formula; space group; system; theory; remark; calculated electronic band gap [eV]; expt.
C2H6Br5SeTa; Cmc2_1; -; HSE06+D3(BJ); -; 2.9; -
Sn4S3Te; Amm2; -; DFT (PBEsol); -; 0.0; -
Zr3TiC2Ga2; P3m1; in the Zr3TiC2Sn2 lattice; HISS+SOC; -; 0.0; -
Ag2CdGeSe3Te; Cm; -; M06-2X; -; 3.2; -
MgHg2S2Se; C2; -; r2SCAN+rVV10; -; 1.3; -
Rb2PbS2; Ibam; -; HSE06 hybrid DFT; -; 2.1; -
Si3GeC4; Cm; Cm atomic arrangement with 38% mixed pairs; r2SCAN meta-GGA; -; 2.5; -
AuCd2InSe4; I-42m; -; HSE12s; -; 0.7; -
TiS2; P6_3/mmc; -; GFN1-xTB (tight binding); doubtful: it relaxed to a cell whose proportions differ from the given one's by over 8%; 0.0; TiS2 (1T, P-3m1): band gap 0.17 eV
Sn2HfF8; C2/m; (001) in-plane biaxial strain of -0.75%; HSE06 hybrid DFT; -; 5.0; -
Rh; -; +2.4% axial strain along [111] at fixed cross-section; DFT (PBEsol); -; 0.0; unstrained Rh (Fm-3m): band gap 0 eV (a metal, no gap)
C2H10N2O5; P2_12_12; (100) in-plane biaxial strain of +2.4%; HLE17; -; 4.1; -
Cu2PbS2Te; Imm2; at 1.5 gigapascals; HSE06 hybrid DFT; -; 0.0; -
AgCuIn2Te4; I-4; -; r2SCAN meta-GGA; -; 0.4; -
Gd2Pd6In; P-3m1; under uniaxial strain of -0.75% in the [0001] direction; HSE06 hybrid DFT; -; 0.0; -
InGaS3; Cmc2_1; -; mTASK; -; 3.2; InGaS3 (P61): band gap 2.73 eV (imaging spectroscopic ellipsometry)
Hf2S3Se; C2/m; -; rev-vdW-DF2; -; 0.6; -
Zr3Co2Ga3; P-62m; sheared by +6.75% between the [1-100] and [0001] axes; PBEsol+DMFT; -; 0.0; -
O2BrF; Cc; -; rev-vdW-DF2; -; 2.5; -
Rb2Se5; C2/m; in the K2Se5 lattice; B1WC; -; 1.6; -
Hf2SnSe6; C2/m; sheared by +5.4% between the [010] and [100] axes; B3PW91; -; 1.2; -
Mg2AlSi2; Immm; under uniaxial strain of -0.8% in the [010] direction; DFT (PBEsol); -; 0.0; -
beta-acetonitrile (C2H3N); -; at 6 gigapascals; DFT-LDA; -; 5.5; -
Ba3In2As2P2; Cm; (001) in-plane biaxial strain of +0.75%; r2SCAN meta-GGA; -; 0.4; -
FeCoB2; P21/m; P21/m order with 40% unlike pairs; HSE06 hybrid DFT; -; 0.0; -
C18H12Br4; P-1; (001) in-plane biaxial strain of +2.4%; GLLB-SC; -; 2.4; -
LuMoN2; R-3m; -; SCAN+rVV10; -; 0.0; -
Hf7Ni6; R-3m; in the Ti7Ni6 lattice; optPBE-vdW; -; 0.0; -
Sr4OSe3; P4/mmm; -; SCAN; -; 2.1; -
WCoNi2; I4/mmm; -; DFT-LDA; -; 0.0; -
Mg2B3; C2/m; on the lattice of Mg2C3; HSE06 hybrid DFT; doubtful: a control may not isolate what it is meant to, or may not be quite as described; 0.0; -
VCoSi; F-43m; -; WC; -; 0.5; -